1. TiNiIrPt (space group Pmmm): r2SCAN meta-GGA unscreened Drude plasma frequency ħω_p 3.88 eV, lowest of the three principal unscreened plasma energies 3.26 eV, solar absorptance of an opaque sample 38 %, visible transmittance T_vis at a film thickness of 10 nm 7 %, width of the hyperbolic frequency range 0.00 eV, average interband contribution to Im(ε) in the 800–2500 nm range 30
2. Sr₃NiIrO₆ (space group #167): HSE06 hybrid DFT maximum absolute local magnetic moment on Ni (atomic-sphere integration) 1.69 μ_B, maximum absolute local magnetic moment on Ir (atomic-sphere integration) 0.50 μ_B [experiment: ordered moment 1.5 μB (rhombohedral chain structure (K4CdCl6-type), for Ni, 2 K, neutron powder diffraction), ordered moment 0.5 μB (rhombohedral chain structure (K4CdCl6-type), for Ir, 2 K, neutron powder diffraction)]